Simulation summary

| formula | space group | case | theory | remark | calculated smallest direct gap [eV] | observed |
|---|---|---|---|---|---|---|
| K2TeOF4 | Cmcm | at 10 gigapascals | HSE06@PBE | - | 6.300 | - |
| MgAl2SiO6 | P-6m2 | - | hybrid DFT (HSE06) | - | 2.974 | - |
| gamma-Zn3P2O8 | - | -1% uniaxial strain parallel to [010] | HSE06@PBE | - | 5.783 | - |
| K2CaH2Br2 | P4/mmm | - | HSE06@PBE | - | 4.856 | - |
| cubic AlAs | - | ε_biax = -4.5% in the (001) plane, all other strains zero | PBE0@PBE | - | 3.916 | unstrained AlAs (zincblende, F-43m): smallest direct gap = 3.03 eV (300 K, excitonic gap, high impurity content, photoluminescence) |
| Bi3SbTe6 | - | 2D slab | RPBE | - | 1.178 | - |
| rock-salt CaO | Fm-3m | +1% biaxial strain in the (001) plane | GW (G0W0@PBEsol) | - | 6.082 | unstrained CaO (NaCl type, Fm-3m): smallest direct gap = 6.88 eV (single crystal, 2 K, direct gap at X point) |
| Sn3N4 | I-43d | - | DFT (LDA) | - | 0.296 | Sn3N4 (γ, spinel, Fd-3m): band gap = 1.55 eV |
| SnHfSiO6 | P2 | +1% uniaxial strain along [010] | DFT-PBEsol | - | 3.459 | - |
| Na2Au2TeSe | P4mm | - | PBEsol0 | doubtful: the k-mesh, or the interpolation on it, may be too coarse | 0.690 | - |
| Bi5SbSeTe8 | - | 2D slab, in-plane εxx = εyy = +1% | MS2 | - | 1.059 | - |
| zinc blende HfC | F-43m | - | DFT-PBE | - | 0.306 | - |
| ZrI4 | C2/c | -1.5% biaxial strain in the (001) plane | PBE0@PBE | - | 3.498 | - |
| In2GaAlN4 | P3m1 | +0.8% equibiaxial strain in (0001) | HSE06@PBE | - | 1.527 | - |
| MgCdSSe | Pmm2 | - | DFT-PBE | - | 1.553 | - |
| InGaO3 | R-3 | -0.8% equibiaxial strain in (0001) | PBE+D3(BJ) | - | 1.932 | unstrained InGaO3 (β-Ga2O3 type, C2/m): band gap = 3.3 eV (approximate) |
| Tl2SiF6 | Fm-3m | ε_biax = -3% in the (111) plane, all other strains zero | HSE06@PBE | - | 5.890 | - |
| Rb2Ni3S4 | Fmmm | uniaxially strained by -2.25% along [010], zero transverse strain | vdW-DF-cx | - | 0.735 | - |
| BiSbO4 | Cmmm | +2.4% uniaxial strain parallel to [010] | GW (G0W0@PBE) | - | 2.797 | - |
| Al2NP | P3m1 | ε_biax = +1% in the (0001) plane, all other strains zero | hybrid DFT (HSE06) | - | 0.237 | - |
| Rb3TaNb2O9 | Cm | at the lattice parameters of K3TaNb2O9 | DFT-PBEsol | - | 2.252 | - |
| LiScF4 | R-3m | - | DFT (LDA) | - | 5.828 | - |
| MgZnAs2O7 | C2 | - | mBJ | - | 4.626 | - |
| InGa3N4 | P-4m2 | +1.2% equibiaxial strain in (001) | HSE06@PBE | - | 2.002 | In0.25Ga0.75N (alloy, wurtzite, P63mc): band gap = 2.71 eV (film, spectroscopic ellipsometry) |